DFT results

According to DFT-r2SCAN, LiBeBO3 (P1) has a volume of 7.9 Å³/atom. Measurements on LiBeBO3 (P-1) find a volume of 8.54 Å³/atom (293 K, diffraction).
At the r2SCAN+rVV10 level, LiHF2 (R-3m) shows a volume of 8.1 Å³/atom.
According to DFT-r2SCAN, ZrTc3Ga2 (#164) has a magnetic moment of 0.35 μB/atom.
According to DFT-r2SCAN, TiMoB (#63) has a calculated band gap of 0.00 eV.
At the r2SCAN, from the Fermi surface level, VMnGe (#216) shows a mean plasma frequency of 4.12 eV.
According to DFT-HSE06, chalcopyrite LiGaTe2 (I-42d) has a calculated band gap of 2.50 eV. In experiments on it, the band gap is 2.41 eV (chalcopyrite, single crystal, 298 K).
At the DFT-r2SCAN level, CaZr(BO3)2 (calcium zirconium borate) (#148) shows a density of 3.64 g/cm³, an energy above competing phases of 9 meV/atom and a cohesive energy of 6.89 eV/atom.
At the r2SCAN+D4 level, YAu2Cl7 (#1) (no spin) shows a density of 4.51 g/cm³.
According to DFT-PBEsol, BaCuGeF (#129) has a density of 5.98 g/cm³ and a states at Fermi level of 0.37 per eV per atom.
At the DFT-PBE level, Ta2ReSe6 (#8) shows a volume of 24.1 Å³/atom.
At the DFT-r2SCAN level, CdAlBO4 (I-4) shows a formation energy of -2.49 eV/atom.
According to r2SCAN+D4, LaOI (lanthanum oxide iodide) (#129) has a lattice thermal conductivity in its worst direction at 300 K by the Boltzmann equation in r2SCAN of 0.89 W/(m K), a share of the lattice thermal conductivity that is tunnelling between modes at 300 K by the Boltzmann equation in r2SCAN of 1 %, a mean width of the phonons, as a share of their frequency, in r2SCAN with dispersion forces at 300 K of 1.7 %, a ratio of the lattice thermal conductivity in r2SCAN with dispersion forces at 300 K in the best direction to that in the worst of 9.1, a free path beyond which half of the heat is carried at 300 K by the Boltzmann equation in r2SCAN of 32.0 nm and a mean lattice thermal conductivity with one isotope of each element at 300 K by the Boltzmann equation in r2SCAN of 5.73 W/(m K).
According to DFT-r2SCAN, KNa2B3O6 (#1) has a calculated band gap of 4.84 eV.
At the DFT-PBEsol level, TcIr4PtBe4 (#123) shows a formation energy of -0.56 eV/atom.
At the time-dependent LDA level, Gd3Rh2B2N3 (I4/mmm) shows a main peak of electron energy loss by TDDFT of 33.8 eV.
At the DFT-r2SCAN level, alpha-SnO (P4/nmm) shows a calculated Kane energy of the transition across the least direct gap of 1.49 eV.
At the DFT-r2SCAN level, VMnCo3Al (#156) shows a density of 7.32 g/cm³ and a cohesive energy of 4.63 eV/atom.
At the r2SCAN+rVV10 level, Be2B3P7O24 (#13) shows a static dielectric constant of 5.4.
At the DFT-r2SCAN level, PdAs2 (palladium diarsenide) (#205) shows a density of 7.77 g/cm³, an energy above competing phases of -102 meV/atom, a cohesive energy of 3.63 eV/atom and a states at Fermi level of 0.15 per eV per atom. Experiment gives it a density of 7.9 g/cm³.
According to r2SCAN+rVV10, Na2Ti3O7 (disodium trititanate) (#11) has a formation energy of -3.06 eV/atom. When it is measured, the formation enthalpy is -3482 kJ/mol, or -3.007 eV/atom (298 K, Kubaschewski's thermochemical tables).
According to r2SCAN+rVV10, Cu2Te3 (#164) has a formation energy of 0.11 eV/atom.
According to r2SCAN, at 300 K with vibrations, Li2B4O7 (dilithium tetraborate) (#110) has a volume at 300 K with vibrations by r2SCAN of 9.04 Å³ per atom. Experiment gives it a volume of 8.89 Å³/atom (diffraction).
According to DFT-r2SCAN, Ba3ThB24 (#229) has a formation energy of -0.51 eV/atom.
According to r2SCAN with independent particles and HSE06's gap, at long wavelengths, RbSbB2O6 (#31) has a long-wave birefringence by independent particles of 0.041 and a long-wave refractive index by independent particles of 1.64.
At the r2SCAN with independent particles and HSE06's gap, at 589 nm level, NbOBr2 (niobium oxydibromide) (#8) (gap: HSE06, wavelength: 589, thickness: 500) shows a refractive index at 589 nm of 2.65 and a birefringence at 589 nm of 0.636.
At the DFT-r2SCAN level, AgHg2SbBr2 (#122) shows a magnetic moment of 0.00 μB/atom.
According to DFT-r2SCAN, KLi2BO3 (Amm2) has a magnetic moment of 0.00 μB/atom.
At the rev-vdW-DF2 level, LuRhCl6 (P312) shows a volume of 25.0 Å³/atom.
At the DFT-r2SCAN level, ThMn2B6 (Immm) shows a density of 7.92 g/cm³, an energy above competing phases of 3 meV/atom, a cohesive energy of 6.07 eV/atom and a states at Fermi level of 0.30 per eV per atom.
At the r2SCAN, from the Fermi surface level, Ti2NCl2 (#166) shows a mean plasma frequency of 3.56 eV.
At the DFT-r2SCAN level, NaCo(CO3)2 (#167) shows a volume of 9.7 Å³/atom.
At the DFT-r2SCAN level, La4As3Te (R-3m) shows a lowest plasma frequency of any direction of 2.29 eV, a highest plasma frequency of any direction of 3.13 eV, a root-mean-square Fermi velocity of 5.92 10⁵ m/s, a resistivity times mean free path of 36.0 10⁻¹⁶ Ω m², a resistivity times mean free path, along the best axis of 30.9 10⁻¹⁶ Ω m² and a resistivity times mean free path, along the worst axis of 53.9 10⁻¹⁶ Ω m².